Calculated properties

ordered InP0.5As0.5 (space group P-4m2), (110) in-plane biaxial strain of +1.6%, no out-of-plane cell relaxation by GFN1-xTB (tight binding) (remark: without LO-TO splitting) => highest-frequency Γ mode without LO–TO splitting 309 cm⁻¹
Cd3Cu3P4 (space group P-42m) by PET-OMat-S (machine-learned potential) (remark: without LO-TO splitting) => highest-frequency Γ mode without LO–TO splitting 307 cm⁻¹
Hf2ZrTaN4 (space group Cmmm) by PET-OMat-S (machine-learned potential) (remark: without LO-TO splitting) => highest-frequency Γ mode without LO–TO splitting 520 cm⁻¹
fluorite-type SrCl2 (space group Fm-3m), +2% biaxial strain in the (001) plane by r²SCAN+D3(BJ)-ATM (remark: without LO-TO splitting) => highest-frequency Γ mode without LO–TO splitting 191 cm⁻¹
KCdSb (space group P4/nmm), +1.5% uniaxial strain along [110], other dimensions held by DFT-PBEsol (remark: without LO-TO splitting) => highest-frequency Γ mode without LO–TO splitting 141 cm⁻¹
rock-salt HfC (space group Fm-3m) by DFT-PBE (remark: without LO-TO splitting) => highest-frequency Γ mode without LO–TO splitting 427 cm⁻¹
MgCu2-type ScAl2, biaxial ε_∥ = +1.5%, (001) plane by DFT-r2SCAN (remark: without LO-TO splitting) => highest-frequency Γ mode without LO–TO splitting 456 cm⁻¹
ordered Cd0.5Zn0.5S (space group P-4m2) by DFT-PBEsol (remark: without LO-TO splitting) => highest-frequency Γ mode without LO–TO splitting 305 cm⁻¹
ordered BiTe0.5Se0.5 (space group P3m1) by PET-OMAD-S+D3(BJ) (machine-learned potential) (remark: without LO-TO splitting) => highest-frequency Γ mode without LO–TO splitting 160 cm⁻¹
SnS (space group P4/nmm) by DFT (LDA) (remark: without LO-TO splitting) => highest-frequency Γ mode without LO–TO splitting 199 cm⁻¹
TaSi2 (space group Fddd) by CHGNet 0.3.0 (machine-learned potential) (remark: without LO-TO splitting) => highest-frequency Γ mode without LO–TO splitting 295 cm⁻¹
Al2AsSb (space group P-4m2) by PET-OMat-S (machine-learned potential) (remark: without LO-TO splitting) => highest-frequency Γ mode without LO–TO splitting 353 cm⁻¹
ordered TlI0.5Br0.5 (space group P4/mmm) by DFT-PBEsol (remark: without LO-TO splitting) => highest-frequency Γ mode without LO–TO splitting 66 cm⁻¹
RhIr3O8 (space group P2/m) by MACE-MPA-0 (machine-learned potential) (remark: without LO-TO splitting) => highest-frequency Γ mode without LO–TO splitting 647 cm⁻¹
Cs2CuAlI6 (space group Fm-3m) by PET-OMAD-S (machine-learned potential) (remark: without LO-TO splitting) => highest-frequency Γ mode without LO–TO splitting 207 cm⁻¹
Hf3Zn (space group Pmm2) by DFT-PBEsol (remark: without LO-TO splitting) => highest-frequency Γ mode without LO–TO splitting 153 cm⁻¹
C, sheet, +2.4% biaxial strain in its plane by SCC-DFTB+LJ (tight binding) (remark: without LO-TO splitting) => highest-frequency Γ mode without LO–TO splitting 1590 cm⁻¹
RuTl3 (space group P42/mnm) by PET-OMat-S (machine-learned potential) (remark: without LO-TO splitting) => highest-frequency Γ mode without LO–TO splitting 193 cm⁻¹
ScInN2 (space group P4/mmm) by DFT-PBE (remark: without LO-TO splitting) => highest-frequency Γ mode without LO–TO splitting 492 cm⁻¹
TaVWN3 (space group Amm2) by PET-OMAD-S (machine-learned potential) (remark: without LO-TO splitting) => highest-frequency Γ mode without LO–TO splitting 607 cm⁻¹
SnCd3Hf4O12 (space group Im-3) by MACE-MPA-0 (machine-learned potential) (remark: without LO-TO splitting) => highest-frequency Γ mode without LO–TO splitting 731 cm⁻¹
Mg2Co3Cu3C2 (space group P-4m2) by MACE-MPA-0 (machine-learned potential) (remark: without LO-TO splitting) => highest-frequency Γ mode without LO–TO splitting 526 cm⁻¹
Nb3TaC3Si (space group P3m1) by MACE-MPA-0 (machine-learned potential) (remark: without LO-TO splitting) => highest-frequency Γ mode without LO–TO splitting 605 cm⁻¹
Li2TaSbO6 (space group P4/m) by PET-OMat-S (machine-learned potential) (remark: without LO-TO splitting) => highest-frequency Γ mode without LO–TO splitting 842 cm⁻¹
cubic CsPbBr3 (space group Pm-3m), +3% [110] uniaxial strain by DFT-r2SCAN (remark: without LO-TO splitting) => highest-frequency Γ mode without LO–TO splitting 92 cm⁻¹
Cu3PS2Se2 (space group C2), sheared by +6.75% between the [100] and [010] axes by DFT-PBEsol (remark: without LO-TO splitting) => highest-frequency Γ mode without LO–TO splitting 441 cm⁻¹
ordered In0.5Ga0.5P (space group P3m1), biaxial ε_∥ = +1.5%, (0001) plane by DFT-PBE (remark: without LO-TO splitting) => highest-frequency Γ mode without LO–TO splitting 346 cm⁻¹ [expt.: unstrained In0.5Ga0.5P (alloy, F-43m): highest zone-centre phonon = 372 cm⁻¹ (infrared transmission)]
MgGe2ZrO5 (space group P3m1), biaxial ε_∥ = +0.75%, (0001) plane by rVV10 (remark: without LO-TO splitting) => highest-frequency Γ mode without LO–TO splitting 650 cm⁻¹
Cd2HgS3 (space group Imm2), biaxial ε_∥ = -2.25%, (001) plane by Stillinger-Weber (force field) (remark: without LO-TO splitting) => highest-frequency Γ mode without LO–TO splitting 384 cm⁻¹
CdSnS2 (space group R3m), +1.5% uniaxial strain along [1-100] by PBE+D3(BJ) (remark: without LO-TO splitting) => highest-frequency Γ mode without LO–TO splitting 300 cm⁻¹
ZrPt6Si6 (space group P6/mmm) by MACE-MPA-0 (machine-learned potential) (remark: without LO-TO splitting) => highest-frequency Γ mode without LO–TO splitting 400 cm⁻¹
Sn2C3Si3 (space group Cm) by PET-OMat-S (machine-learned potential) (remark: without LO-TO splitting) => highest-frequency Γ mode without LO–TO splitting 914 cm⁻¹